Comparing methods with experiment: lattice constant a

Sr2Ag2NiO2Se2 (I4/mmm): calculated: r2SCAN 4.085 Å; PBEsol 3.957 Å | experiment: 4.094 Å (powder)
BaPtP (P213): calculated: PBE 6.596 Å; LDA 6.453 Å; r2SCAN 6.567 Å | experiment: 6.533 Å (SrSi2-type derivative)
rhombohedral FeF3: calculated: PBEsol 5.174 Å | experiment: 5.2 Å (D0_12); 5.205 Å (VF3 type)
TiReSi (P-62m): calculated: PBE 6.811 Å; r2SCAN 6.775 Å; PBEsol 6.758 Å | experiment: 6.787 Å